First-principles data

FeO2 (space group I-42d)
functional: HSE06
atomic volume: 15.3 Å³ per atom
lab value: FeO2 (P1): volume = 14.21 Å³/atom (diffraction)

MnFeAlB2 (space group Cmcm)
functional: r²SCAN
atomic volume: 9.2 Å³ per atom

MgTiS2Cl2 (space group P-3m1)
functional: HSEsol
atomic volume: 21.6 Å³ per atom

V3Ni5Pt4 (space group I4/mmm)
functional: r²SCAN
atomic volume: 12.7 Å³ per atom

LiCrTe2 (space group P-3m1)
functional: r2SCAN+rVV10
atomic volume: 23.1 Å³ per atom

EuCdSi (space group P-62m)
functional: r²SCAN
atomic volume: 23.4 Å³ per atom

ZrWZn (space group Imma)
functional: PBE
atomic volume: 17.7 Å³ per atom

KAsO2 (space group Ibam)
functional: r²SCAN
atomic volume: 18.4 Å³ per atom
lab value: KAsO2 (Pbcm): volume = 18.03 Å³/atom (diffraction)

Ca2Mg4Ta3N9 (space group P1)
functional: r²SCAN
atomic volume: 11.5 Å³ per atom

SrCaHf2O6 (space group R3)
functional: PBE0
atomic volume: 14.1 Å³ per atom

Sc2Al (space group I4/mmm)
functional: r²SCAN
atomic volume: 21.3 Å³ per atom

AlWO4 (space group C2/m)
functional: PBE
atomic volume: 10.2 Å³ per atom
lab value: volume = 9.78 Å³/atom (diffraction)